crystal, symmetry, case, theory, remark, ω_max(Γ) [cm-1], measured
A-type Y2O3, P-3m1, -, CHGNet 0.3.0 (machine-learned potential), without LO-TO splitting, 482, "Y2O3 (Ia-3): highest zone-centre phonon 592 cm⁻¹ (powder, Raman)"
ordered PbS0.25Se0.75, Pmm2, -, rev-vdW-DF2, without LO-TO splitting, 172, -
alpha-elemental gallium, -, 2 GPa, DFT-PBE, without LO-TO splitting, 235, Ga (Cmce) at ambient pressure: highest zone-centre phonon 246 cm⁻¹ (Raman scattering)
GaGeSbSe4, I-4m2, -, MACE-MPA-0 (machine-learned potential), without LO-TO splitting, 149, -
InB4Sb5, R3m, -, PET-OMAD-S (machine-learned potential), without LO-TO splitting, 610, -
TiWAl6, P4/mmm, -, PET-MAD-S 1.6 (machine-learned potential), without LO-TO splitting, 382, -
Co2NiSi6, P-3m1, (0001) in-plane biaxial strain of -2.4%, SevenNet-0 (machine-learned potential), without LO-TO splitting, 399, -
ruthenium monosilicide, P213, constrained to the CoSi lattice, DFT-PBE, without LO-TO splitting, 559, -
CeLaTa2Se2, P4mm, -, SevenNet-l3i5 (machine-learned potential), without LO-TO splitting, 180, -
NiAl2, Immm, (001) in-plane biaxial strain of -0.8%, DFT-PBE, without LO-TO splitting, 439, -
Sc2BN3, Immm, -, PET-OMat-S (machine-learned potential), without LO-TO splitting, 705, -
alpha-hafnium metal, -, -, PET-OMat-S (machine-learned potential), without LO-TO splitting, 97, -